Calculated properties

| formula | symmetry | method | result | experimental value |
|---|---|---|---|---|
| CaMo2B6 | P6/mmm | PBE | volume 9.4 Å³/atom | - |
| orthorhombic CuMgO2 | Pmma | r²SCAN | density 5.27 g/cm³; energy above competing phases 34 meV/atom; cohesive energy 4.65 eV/atom | - |
| triclinic GaO4P | P-1 | PBE | energy of formation -2.07 eV/atom | GaO4P (trigonal, P3121): formation enthalpy -1413 kJ/mol |
| orthorhombic F4NaNi | Cmc2_1 | HSE06 | calculated band gap 1.91 eV | - |
| monoclinic AgS2Sb | C2/c | r²SCAN | volume 24.3 Å³/atom | volume 23.17 Å³/atom (diffraction) |
| rhombohedral MnN5V4 | R3m | r²SCAN | density 6.42 g/cm³; cohesive energy 5.74 eV/atom; states at Fermi level 0.171 per eV per atom | - |
| tetragonal BaH4N2 | I4_1/amd | r²SCAN | volume 14.5 Å³/atom | - |
| rhombohedral ClK3O | R-3c | PBE | energy of formation -1.40 eV/atom | - |
| monoclinic Cl4Mo | P2/c | r²SCAN+U+rVV10 | density 3.14 g/cm³; energy above competing phases 2 meV/atom | Cl4Mo (phase not stated): density 3.192 g/cm³ |
| tetragonal O6Sr2TcV | I4/m | r²SCAN+U | energy of formation -2.73 eV/atom | - |
| monoclinic AlMgN3Zn2 | P2/m | r²SCAN | volume 11.3 Å³/atom | - |
| cubic InN | - | HSE06 | calculated band gap 0.50 eV | band gap 0.61 eV (zincblende, direct) |
| orthorhombic F8NbZr | Cmmm | r²SCAN | energy of formation -3.58 eV/atom | - |
| trigonal Br6RaSr2 | P-3m1 | r²SCAN+rVV10 | net moment 0.00 μB/atom | - |
| orthorhombic O4SnW | Cmcm | r²SCAN+U | net moment 0.00 μB/atom | - |
| Rb2Al2Se3S | P1 | r²SCAN+rVV10 | energy of formation -1.38 eV/atom | - |